orthorhombic nickel monogermanide (Pnma), -0.5% [001] uniaxial strain by LDA -> lattice constant a 5.242 Å, lattice constant b 3.435 Å, lattice constant c 5.645 Å, density 8.581 g/cm³, mean distance to the nearest neighbour 2.297 Å, shortest distance from Ge to its first shell of neighbours 2.297 Å [experiment: NiGe (Pnma): a = 5.4, b = 3.45, c = 5.85 Å (powder, X-ray diffraction, on the paper's own axes)]
ordered PbS0.75Te0.25 (P-1) by PBE -> lattice constant a 4.344 Å, lattice constant b 7.520 Å, lattice constant c 7.528 Å, density 7.534 g/cm³, mean distance to the nearest neighbour 3.037 Å
TiMoS2Te2 (P-6m2), +1.5% biaxial strain in the (0001) plane by rev-vdW-DF2 -> lattice constant a 3.357 Å, lattice constant c 13.41 Å, density 5.875 g/cm³, mean distance to the nearest neighbour 2.609 Å, shortest distance from Te to its first shell of neighbours 2.762 Å, longest distance from Te to its first shell of neighbours 2.762 Å
rhombohedral BiFeO3 (R3c), +3% biaxial strain in the (0001) plane by PBE -> lattice constant a 5.789 Å, lattice constant c 13.77 Å, density 7.796 g/cm³, mean distance to the nearest neighbour 2.035 Å, shortest distance from Bi to its first shell of neighbours 2.287 Å, longest distance from Bi to its first shell of neighbours 2.583 Å [experiment: unstrained BiFeO3 (R3c): density 8.31 g/cm³ (polycrystal, pycnometer); unstrained BiFeO3 (R3c): a = 5.575, c = 13.865 Å (polycrystal, 300 K, time-of-flight neutron diffraction)]
TaW (Cmme) by r2SCAN -> lattice constant a 3.227 Å, lattice constant b 4.621 Å, lattice constant c 9.069 Å, density 17.92 g/cm³, mean distance to the nearest neighbour 2.741 Å, shortest distance from Ta to its first shell of neighbours 2.781 Å
Bi3SbTe6 (Cm), under biaxial strain of -2% in the (100) plane by PBE+D3(BJ) -> lattice constant a 20.71 Å, lattice constant b 4.269 Å, lattice constant c 7.403 Å, density 7.737 g/cm³, mean distance to the nearest neighbour 3.052 Å, shortest distance from Bi to its first shell of neighbours 3.037 Å
AgAu3In (P3m1), under biaxial strain of +2% in the (0001) plane by LDA -> lattice constant a 4.565 Å, lattice constant c 5.464 Å, density 13.70 g/cm³, mean distance to the nearest neighbour 2.698 Å, shortest distance from Au to its first shell of neighbours 2.664 Å, longest distance from Au to its first shell of neighbours 3.183 Å
OsP2V2 (Pnnm) by PBE -> lattice constant a 7.489 Å, lattice constant b 11.91 Å, lattice constant c 2.947 Å
face-centered cubic aluminium, pressure: 1.5 GPa by r2SCAN -> lattice constant a 3.969 Å, density 2.867 g/cm³, mean distance to the nearest neighbour 2.806 Å, shortest distance from Al to its first shell of neighbours 2.806 Å, longest distance from Al to its first shell of neighbours 2.806 Å, change in volume -1.523 % [experiment: Al (fcc, Fm-3m) at ambient pressure: a = 4.05 Å (298 K, X-ray diffraction), density 2.7 g/cm³]
GeNi3Pd3Si2 (P-6), under biaxial strain of +0.8% in the (0001) plane by PBEsol -> lattice constant a 6.199 Å, lattice constant c 3.423 Å, density 9.099 g/cm³, mean distance to the nearest neighbour 2.374 Å, shortest distance from Si to its first shell of neighbours 2.315 Å, longest distance from Si to its first shell of neighbours 2.492 Å
ordered Sn0.5Ge1.5Pb (I-4m2) by PBEsol -> lattice constant a 4.414 Å, lattice constant c 18.82 Å, density 6.802 g/cm³, mean distance to the nearest neighbour 2.697 Å, shortest distance from Ge to its first shell of neighbours 2.670 Å, longest distance from Ge to its first shell of neighbours 2.728 Å
Ba2InSbSe5 (Cmc21), +2.25% [001] uniaxial strain by PBEsol -> lattice constant a 4.253 Å, lattice constant b 18.75 Å, lattice constant c 13.29 Å, density 5.677 g/cm³, mean distance to the nearest neighbour 2.775 Å, shortest distance from In to its first shell of neighbours 2.558 Å [experiment: Ba2InSbSe5 (Cmc21): a = 4.305, b = 18.968, c = 13.034 Å (153 K, X-ray diffraction, on the paper's own axes); unstrained Ba2InSbSe5 (orthorhombic): density 5.65 g/cm³ (153 K, calculated from X-ray cell)]
AlGaIn2S6 (R3), pressure: 2 GPa by PBE -> lattice constant a 6.362 Å, lattice constant c 16.99 Å, density 4.339 g/cm³, mean distance to the nearest neighbour 2.425 Å, shortest distance from Ga to its first shell of neighbours 2.402 Å, longest distance from Ga to its first shell of neighbours 2.614 Å
ordered Hf0.125Ti0.875Si (Pm), +0.5% [010] uniaxial strain by r2SCAN -> lattice constant a 8.227 Å, lattice constant b 3.670 Å, lattice constant c 8.266 Å, density 5.085 g/cm³, mean distance to the nearest neighbour 2.490 Å, shortest distance from Hf to its first shell of neighbours 2.626 Å
periclase (magnesia), under biaxial strain of +1.5% in the (111) plane by PBEsol -> lattice constant a 4.244 Å, density 3.502 g/cm³, mean distance to the nearest neighbour 2.122 Å, shortest distance from O to its first shell of neighbours 2.122 Å, longest distance from O to its first shell of neighbours 2.122 Å, strain normal to the (111) plane -0.539 % [experiment: unstrained MgO (periclase, Fm-3m): density 3.58 g/cm³ (298 K); unstrained MgO (rock-salt, Fm-3m): a = 4.21 Å (298 K)]
CrNa6O7Ti (Pc) by PBE+U -> lattice constant a 5.969 Å, lattice constant b 8.517 Å, lattice constant c 10.83 Å, β of the conventional cell 123.2 °
HfSe3TeZr (P3m1), under biaxial strain of -1% in the (0001) plane by r2SCAN+D3(BJ) -> lattice constant a 3.775 Å, lattice constant c 12.74 Å, density 6.698 g/cm³, mean distance to the nearest neighbour 2.703 Å, shortest distance from Se to its first shell of neighbours 2.642 Å, longest distance from Se to its first shell of neighbours 2.689 Å
Mo3ReS4Se4 (Pm), +1.2% biaxial strain in the (001) plane by r2SCAN+D3(BJ) -> lattice constant a 5.666 Å, lattice constant b 3.262 Å, lattice constant c 12.62 Å, density 6.537 g/cm³, mean distance to the nearest neighbour 2.435 Å, shortest distance from Mo to its first shell of neighbours 2.394 Å
HfO6Pb2Ti (P4mm), under biaxial strain of -0.8% in the (001) plane by PBE -> lattice constant a 3.997 Å, lattice constant c 8.692 Å, density 8.812 g/cm³, mean distance to the nearest neighbour 2.069 Å, shortest distance from O to its first shell of neighbours 1.779 Å, longest distance from O to its first shell of neighbours 2.054 Å
CdHgSe4Zn2 (P3m1), under biaxial strain of +1% in the (11-20) plane by PBE -> lattice constant a 4.240 Å, lattice constant c 14.08 Å, density 5.809 g/cm³, mean distance to the nearest neighbour 2.552 Å, shortest distance from Hg to its first shell of neighbours 2.678 Å, longest distance from Hg to its first shell of neighbours 2.693 Å
GeN4Si2 (P21/m), +1% [001] uniaxial strain by PBE -> lattice constant a 7.783 Å, lattice constant b 2.979 Å, lattice constant c 7.897 Å, density 3.871 g/cm³, mean distance to the nearest neighbour 1.760 Å, shortest distance from N to its first shell of neighbours 1.741 Å
ordered W0.4Mo0.6 (C2/m), +1.5% [100] uniaxial strain by r2SCAN -> lattice constant a 9.951 Å, lattice constant b 3.150 Å, lattice constant c 7.096 Å, density 13.68 g/cm³, mean distance to the nearest neighbour 2.730 Å, shortest distance from W to its first shell of neighbours 2.732 Å
Ge4SSe2Te (Pm) by rev-vdW-DF2 -> lattice constant a 4.450 Å, lattice constant b 3.919 Å, lattice constant c 11.07 Å, density 5.230 g/cm³, mean distance to the nearest neighbour 2.560 Å, β of the conventional cell 90.65 °
Cl3Cs2I3Pb2 (Pmm2) by PBE -> lattice constant a 6.062 Å, lattice constant b 8.561 Å, lattice constant c 8.724 Å, density 4.281 g/cm³, mean distance to the nearest neighbour 3.131 Å